Calculated properties

r²SCAN+U predicts that Fe$_3$Cr$_3$O$_8$ (space group R$\bar{3}$m, No. 166) has a highest magnetic moment on any atom of 3.73 μB, a μ$_{0M}$ of 0.31 T and a ferromagnetic stabilization energy relative to the lowest competing magnetic order of -93 meV per magnetic atom.
r2SCAN gives Pd$_2$Sn$_4$Sb$_3$ (space group R$\bar{3}$m, No. 166) (non-spin-polarized) an enthalpy of formation of -0.2 eV atom⁻¹.
HSE06 gives Cs$_4$BaU$_3$O$_{12}$ (space group I$\bar{4}$m2, No. 119) a computed E$_g$ of 3.6 eV.
r2SCAN predicts that Ag9Ge2O8I (space group C2/m) has an enthalpy of formation of -0.7 eV atom⁻¹.
r2SCAN gives Sn$_2$SiS$_4$ (space group Fd$\bar{3}$m, No. 227) an atomic volume of 24 Å3/atom.
r²SCAN, by a search for non-collinear orders gives Mn$_2$FeGe (space group P4/mmm, No. 123) a net magnetisation with non-collinear spins allowed of 4.77 μB per formula unit.
r²SCAN+D4 predicts that ScH2(BH4) (space group Ibam) has a computed E$_g$ of 0.0 eV.
rev-vdW-DF2 gives BiGaO$_3$ (space group Cm, No. 8) a computed E$_g$ of 2.1 eV.
r²SCAN+rVV10 gives Na2GeB3 (space group R-3m) a computed E$_g$ of 1.3 eV.
HSE06 predicts that Lu2Hf2O7 (space group P1) has a computed lowest direct bandgap of 5.81 eV, a computed E$_g$ (with SOC) of 5.74 eV and an energy relative to competing phases of 29 meV per atom.
r2SCAN gives TlTa(BO3)2 (space group P-3) an enthalpy of formation of -2.5 eV atom⁻¹.
HSE06 predicts that LiZnBO3 (space group Cc) has a net spin moment of 0.0 μ_B/atom.
r²SCAN+rVV10 predicts that Si$_2$O$_3$(OH)$_2$·2H$_2$O (space group P1, No. 1) has a computed E$_g$ of 6.2 eV.
HSE06 predicts that Cs$_3$Sr$_2$Cl$_7$ (space group I4/mmm, No. 139) has a computed lowest direct bandgap of 6.28 eV, a crystal density of 2.94 g/cm³ and an energy relative to competing phases of 11 meV per atom.
r2SCAN predicts that LaZn$_2$Ga$_2$ (space group Imm2, No. 44) has a crystal density of 6.97 g/cm³, an energy relative to competing phases of 26 meV per atom, an atomization energy per atom of 3.07 eV atom⁻¹ and a total DOS at the Fermi energy of 0.29 per eV per atom.
r²SCAN+rVV10 gives CaP (space group P-62m) an atomic volume of 24 Å3/atom.
the RPA on the volume (on PBEsol's orbitals) predicts that Cs$_2$CdSnTe$_4$ (space group I$\bar{4}$2m, No. 121) has a RPA atomic volume of 38.44 Å3/atom.
HSE06 predicts that As$_2$SeS$_2$ (space group Cm, No. 8) has a computed lowest direct bandgap of 2.26 eV.
r2SCAN gives Sc$_2$Co$_3$Al (space group P6$_3$/mmc, No. 194) a highest magnetic moment on any atom of 1.63 μB, a μ$_{0M}$ of 0.49 T, a magnitude of the spin polarisation P at the Fermi energy of 48 % and a ferromagnetic stabilization energy relative to the lowest competing magnetic order of 6.3 meV per magnetic atom.
r2SCAN predicts that Pd$_2$TiBO$_5$ (space group P4/nmm, No. 129) (non-spin-polarized) has a computed E$_g$ of 0.0 eV.
r²SCAN, on the structure from r²SCAN gives AgB$_5$S$_8$ (space group Imm2, No. 44) a high-frequency dielectric constant calculated with r2SCAN of 6.75.
PBE gives Zr3Si2B4 (space group Cmmm) a shear modulus μ of 99 GPa and an E of 253 GPa.
r2SCAN predicts that LuRuGe (space group P$\bar{6}$2m, No. 189) has an atomic volume of 17 Å3/atom. When LuRuGe (Pnma) is measured, the volume is 17.81 Å³/atom (diffraction).
r²SCAN+rVV10 predicts that K2TcI6 (space group P21/c) has a highest magnetic moment on any atom of 2.37 μB, a μ$_{0M}$ of 0.00 T and a ferromagnetic stabilization energy relative to the lowest competing magnetic order of -10 meV per magnetic atom.
PBE gives ScHfTaO$_6$ (space group Cc, No. 9) a crystal density of 6.68 g/cm³ and an atomization energy per atom of 7.42 eV atom⁻¹.
r2SCAN predicts that Li14Si3O13 (space group C2/c) has an atomic volume of 9 Å3/atom.
r²SCAN+D4 predicts that (CNCl)(CCl$_4$) (space group P3m1, No. 156) has a computed E$_g$ of 4.3 eV.
HSE06 gives LaCe$_2$I$_2$Br$_5$ (space group I4/mmm, No. 139) a net spin moment of 0.3 μ_B/atom.
r2SCAN predicts that lithium tetrafluoroberyllate (space group Fd$\bar{3}$m, No. 227) has a bulk elastic modulus of 87 GPa.
r2SCAN gives TmPtGe$_2$ (space group Immm, No. 71) an enthalpy of formation of -0.9 eV atom⁻¹.
HSE06 gives manganese bromide (space group P$\bar{3}$m1, No. 164) a redshift of the HSE06 gap E$_g$ upon FM alignment of the moments of 0.42 eV and a HSE06 band gap in the ferromagnetic state of 3.94 eV.
r2SCAN predicts that CoZrN (space group P4/nmm) (remark: the magnetic order is undecided) has a highest magnetic moment on any atom of 1.88 μB, a μ$_{0M}$ of 0.00 T, a magnitude of the spin polarisation P at the Fermi energy of 0.0 % and a ferromagnetic stabilization energy relative to the lowest competing magnetic order of -2 meV per magnetic atom.